First-principles data

Calculations on ordered Sn0.5Si0.5O2 (space group #20) with r2SCAN meta-GGA (remark: doubtful) yield a hole effective mass (harmonic mean over directions) of 3.935 m₀.

With r2SCAN meta-GGA, we obtain for ordered In0.6Al0.4P0.4As0.6 (space group #8) a hole effective mass (harmonic mean over directions) of 0.207 m₀.

In experiments on LiCl (Fm-3m), the shear modulus is 19.23 GPa (rock salt, 295 K, Hill average of measured single-crystal constants, ultrasonic pulse), the Young's modulus is 47.97 GPa (NaCl structure, polycrystal, 298 K, Voigt-Reuss-Hill average of single-crystal constants, from single-crystal elastic constants), the C11 is 49.4 GPa (300 K), the C12 is 23.1 GPa (single crystal, 300 K) and the C44 is 24.95 GPa (single crystal, 295 K). Calculations on rocksalt LiCl with r2SCAN meta-GGA yield a hole effective mass (harmonic mean over directions) of 1.175 m₀, a G_VRH of 25.03 GPa, a Hill-averaged Young's modulus of 61.07 GPa, a stiffness matrix element C11 of 66.13 GPa, a stiffness matrix element C12 of 21.45 GPa and a stiffness matrix element C44 of 27.00 GPa.

With PBE+D3(BJ), we obtain for PbZnSeTe (space group #160) a hole effective mass (harmonic mean over directions) of 0.434 m₀.

Calculations on Cd3Zn2S3Se2 (space group R3m) with DFT-LDA yield a hole effective mass (harmonic mean over directions) of 0.251 m₀.

Calculations on B8AsP3Sb4 (space group #119) with DFT (PBEsol) yield a hole effective mass (harmonic mean over directions) of 0.248 m₀ and an alloy formation enthalpy from the P-4m2 parent compounds B2AsSb and B2PSb of 2.885 meV/atom.

Calculations on BiSbSTe2 (space group R3m) with DFT-LDA yield a hole effective mass (harmonic mean over directions) of 0.165 m₀.

Calculations on Ga2AlPAs2 (space group P3m1) with revPBE+SOC yield a hole effective mass (harmonic mean over directions) of 0.151 m₀.

With WC, we obtain for BiScSb2Se2Te4 (space group #6) a hole effective mass (harmonic mean over directions) of 0.399 m₀.

Calculations on Sc2YInO6 (space group #146) with r2SCAN meta-GGA (remark: doubtful) yield a hole effective mass (harmonic mean over directions) of 1.784 m₀.

Calculations on Zn4Se2STe (space group Pm) with DFT (PBEsol) yield a hole effective mass (harmonic mean over directions) of 0.231 m₀, a G_VRH of 28.07 GPa, a Hill-averaged Young's modulus of 73.31 GPa, a highest Γ-point phonon frequency of the simulation cell of 290.0 cm⁻¹, an alloy formation enthalpy from the Amm2 parent compounds Zn4Se3Te and Zn4S3Te of 3.455 meV/atom and a Poisson's ratio (Hill) of 0.306.

With DFT-LDA, we obtain for ordered YSc0.5Al1.5N3 (space group #12) a hole effective mass (harmonic mean over directions) of 0.471 m₀.

With DFT (PBEsol), we obtain for ordered K1.5Na0.5TeO4 (space group #164) (remark: doubtful) a hole effective mass (harmonic mean over directions) of 2.970 m₀.

Calculations on WSeTe (space group P63mc) with DFT (PBE) yield a hole effective mass (harmonic mean over directions) of 0.921 m₀.

With DFT (PBEsol), we obtain for YInGa2Al2N6 (space group #8) a hole effective mass (harmonic mean over directions) of 1.286 m₀ and an alloy formation enthalpy from the Cm parent compounds InGaAlN3 and YGaAlN3 of 6.262 meV/atom.

With DFT-LDA, we obtain for a 2D sheet of AuI (space group #138) (number of layers: 2) a hole effective mass (harmonic mean over directions) of 0.384 m₀.